{"compound": "Ag2AuCu5", "space_group": "Amm2, no. 38", "method": "EAM (force field)", "remark": "without LO-TO splitting", "ω_max(Γ) [cm^-1]": 217}
{"compound": "Mg6MnAs2", "space_group": "P-62m, no. 189", "system": "uniaxial strain ∥ [0001]: +1.5%, transverse dimensions constant", "method": "PBEsol+SOC", "theoretical VBM–CBM gap [eV]": 0.00}
{"compound": "LaTaN2O", "space_group": "Fmmm", "system": "+3% uniaxial strain along [100]", "method": "HSE03", "theoretical VBM–CBM gap [eV]": 1.25, "observed": "unstrained LaTaN2O (perovskite): optical gap = 2.0 eV (powder, from absorption onset wavelength, diffuse reflectance)"}
{"compound": "LiSc2BiO6", "space_group": "R3", "system": "-2.25% biaxial strain in the (0001) plane, other dimensions held", "method": "BEEF-vdW", "electron effective mass m* [m_0]": 0.78}
{"compound": "Ba6SnO8", "space_group": "Fm-3m, no. 225", "method": "TASK", "theoretical VBM–CBM gap [eV]": 3.46}
{"compound": "Sc4Bi2PSe", "space_group": "P4/mmm, no. 123", "method": "DFT (PBEsol)", "min. optical phonon freq. at Γ (imag. as negative) [cm^-1]": 44.73}
{"compound": "Fe2CoSn", "space_group": "F-43m, no. 216", "method": "MS1", "mean density of states in a window of roughly ±0.2 eV centred on EF [states/eV per atom]": 0.832, "mean magnitude of the group velocity on the Fermi surface [10⁵ m/s]": 2.837, "spin polarization around the Fermi energy [%]": -38.29, "largest on-site spin moment [Bohr magnetons]": 2.752}
{"compound": "Ir7Sn", "space_group": "Fm-3m", "method": "PET-MAD-S 1.6 (machine-learned potential)", "polycrystalline P-wave velocity [km/s]": 4.882, "transverse wave speed cT in a polycrystalline solid [km/s]": 2.771, "Debye temperature from elastic constants [K]": 374.2}
{"compound": "UCuP2", "space_group": "P4/nmm", "method": "HISS", "magnetic moment per atom [μB per atom]": 0.51, "observed": "UCuP2 (I4/mmm): net moment = 0.245 μB/atom (by magnetic measurements, on a single crystal)"}
{"compound": "InGa3BAs5", "space_group": "R3m", "system": "at 8 GPa", "method": "mBEEF", "atomic volume [A^3/atom]": 20.2}
{"compound": "C3H5N9", "space_group": "P-1, no. 2", "system": "+3% (001) biaxial strain", "method": "r2SCAN+D3(BJ)", "remark": "doubtful: the cell isn't fully relaxed", "hole conductivity effective mass (directional harmonic mean) [m_0]": 5.560, "strain energy [meV atom⁻¹]": 2.063, "average in-plane stress (tensile positive) [GPa]": 0.945}
{"compound": "Fe3CoPdMn", "space_group": "P3m1, no. 156", "method": "DFT (PBEsol)", "mean density of states in a window of roughly ±0.2 eV centred on EF [states/eV per atom]": 1.230, "spin polarization around the Fermi energy [%]": -11.36, "largest on-site spin moment [Bohr magnetons]": 2.954, "spin-orbit-induced magnetic anisotropy energy (positive for an easy axis) [meV atom⁻¹]": -0.116, "magneto-crystalline anisotropy energy (MAE) per volume (positive values favour an easy axis) [MJ/m³]": -1.558, "μ_orb of the most magnetic element [Bohr magnetons]": 0.012}
{"compound": "ScAuAg", "space_group": "P4/mmm, no. 123", "method": "WC", "mean density of states in a window of roughly ±0.2 eV centred on EF [states/eV per atom]": 0.405}
{"compound": "Pt4CoAl5", "space_group": "P4/mmm, no. 123", "system": "[001]–[100] shear strain: +1.5%", "method": "hybrid DFT (HSE06)", "magnetic moment per atom [μB per atom]": 0.12}
{"compound": "Ba3CaAg4Se2Te2F4", "space_group": "I4mm, no. 107", "method": "hybrid DFT (HSE06)", "theoretical minimum direct band gap [eV]": 1.946}
{"compound": "GdZn2Ge2", "space_group": "I4/mmm, no. 139", "method": "DFT (PBEsol)", "atomic volume [A^3/atom]": 18.3}
{"compound": "Mn2CoMg", "space_group": "F-43m, no. 216", "method": "DFT (PBEsol)", "remark": "doubtful", "atomic volume [A^3/atom]": 12.4}
{"compound": "Ga2S3", "space_group": "R-3m", "system": "at 4.5 GPa", "method": "M08-SO", "theoretical minimum direct band gap [eV]": 3.653, "observed": "Ga2S3 (Cc) at ambient pressure: band gap = 3.2 eV"}
{"compound": "cubic perovskite KOsO3", "method": "RPA@r2SCAN", "formation energy [eV/atom]": -1.31}
{"compound": "Sc4Pt3In", "space_group": "R-3m, no. 166", "method": "DFT (r2SCAN)", "formation energy [eV/atom]": -1.12}
{"compound": "Ag5PO4F2", "space_group": "Amm2", "method": "hybrid DFT (HSE06)", "length of lattice vector a [Å]": 6.810, "lattice parameter b [Å]": 9.184, "unit cell dimension c [Å]": 5.582, "ρ_calc [g/cm³]": 6.395, "average distance from each atom to its closest neighbor [Å]": 1.994, "shortest F–neighbor distance in the first coordination shell [Å]": 2.324}
{"compound": "Ta6CuP2", "space_group": "P-62m, no. 189", "method": "DFT (PBEsol)", "atomic volume [A^3/atom]": 15.5}
{"compound": "Cs2CdClI3", "space_group": "Immm", "method": "DFT (PBEsol)", "remark": "doubtful", "hole conductivity effective mass (directional harmonic mean) [m_0]": 1.134}
{"compound": "Nb4TiSe8Te2", "space_group": "P3m1, no. 156", "method": "vdW-DF-C09", "mean density of states in a window of roughly ±0.4 eV centred on EF [states/eV per atom]": 0.552}